First-principles data

Calculations on LiPbAlBi2 [Pmmm] with PET-OMAD-S (machine-learned potential) (remark: doubtful: it relaxed to a cell whose proportions differ from the given one's by over 8%) yield a volume of 31.7 Å3/atom.

Calculations on Ag2Si2Sr [I4/mmm] (pressure: 1 GPa) with MACE-MPA-0 (machine-learned potential) yield a volume of 20.5 Å3/atom. Experimentally, Ag2Si2Sr (I4/mmm) at ambient pressure has a volume of 20.11 Å³/atom (diffraction).

Calculations on ClCuLaN [R3m] (pressure: 3 GPa) with PET-MAD-S 1.6 (machine-learned potential) yield a volume of 21.9 Å3/atom.

Calculations on tin(IV) oxide (SnO2) [P2_13] with DFT (PBEsol) yield a volume of 21.4 Å3/atom. In experiments on SnO2 (P42/mnm), the volume is 11.97 Å³/atom (diffraction).

With PET-OMAD-S+D3(BJ) (machine-learned potential), we obtain for BGaN2 [P-4m2] a volume of 8.2 Å3/atom.

With DFT-LDA, we obtain for Al3N8Ta3 [P-6] (pressure: 15 GPa) a volume of 12.4 Å3/atom.

Calculations on CuPt-ordered AsIn2Sb [R3m] with PET-MAD-S 1.6 (machine-learned potential) yield a volume of 31.6 Å3/atom.

Calculations on tin difluoride (SnF2) [P4_12_12] (-0.8% axial strain in the [100] direction) with DFT (PBE) yield a volume of 19.9 Å3/atom. Measurements on unstrained SnF2 (P212121) find a volume of 18.11 Å³/atom (diffraction).

Calculations on NbO4Ta [P-42_1m] with PET-OMat-S (machine-learned potential) yield a volume of 12.1 Å3/atom.

Calculations on CdGeO6Ti2 [R3] with SevenNet-l3i5 (machine-learned potential) yield a volume of 12.9 Å3/atom.

Calculations on TiW [Pm-3m] (-0.5% (001) biaxial strain) with PW91 yield a volume of 16.0 Å3/atom.

Calculations on CaCuF6V [P-31c] with PBE+U yield a volume of 14.0 Å3/atom.

With DFT (PBE), we obtain for Ag2Cl6LiSc [Fm-3m] (pressure: 4.5 GPa) a volume of 21.3 Å3/atom.

With DFT (PBE), we obtain for CdPbSb2 [P-4m2] (pressure: 2 GPa) a volume of 36.0 Å3/atom.

Calculations on Ga2NiSe4 [I-42m] (-0.5% (001) biaxial strain) with DFT (PBE) yield a volume of 24.2 Å3/atom.

With SevenNet-0 (machine-learned potential), we obtain for AuSb2 [Fm-3m] a volume of 27.1 Å3/atom. In the lab, it shows a volume of 24.57 Å³/atom (diffraction).